CdInAlSe3Te in P1, +2.4% uniaxial strain along [100] by r²SCAN => calculated smallest direct gap 1.761 eV
HfNBr in P4/nmm by rVV10+U => calculated smallest direct gap 2.336 eV
tetragonal As2 Cd2 K1 Na1 in P4mm by r²SCAN => calculated smallest direct gap 0.405 eV
trigonal Ag2 Ba1 P2 Sr1 in P-3m1, -2.4% (0001) biaxial strain by HSE => calculated smallest direct gap 1.064 eV, strain-induced change in total energy 14.23 meV atom⁻¹, ⟨σ∥⟩ (tension positive) -4.094 GPa
rhombohedral Al2 As5 B2 Ga1 in R3m by LDA => calculated smallest direct gap 0.268 eV
chalcopyrite AgAlSe2 by TASK => calculated smallest direct gap 2.781 eV [measured: band gap 2.55 eV]
3R-MoS2 in R3m, -2.4% (0001) biaxial strain by LDA => calculated smallest direct gap 2.007 eV
tetragonal Ca2 O6 Sc1 Ta1 in P4/mmm by HSEsol => calculated smallest direct gap 4.457 eV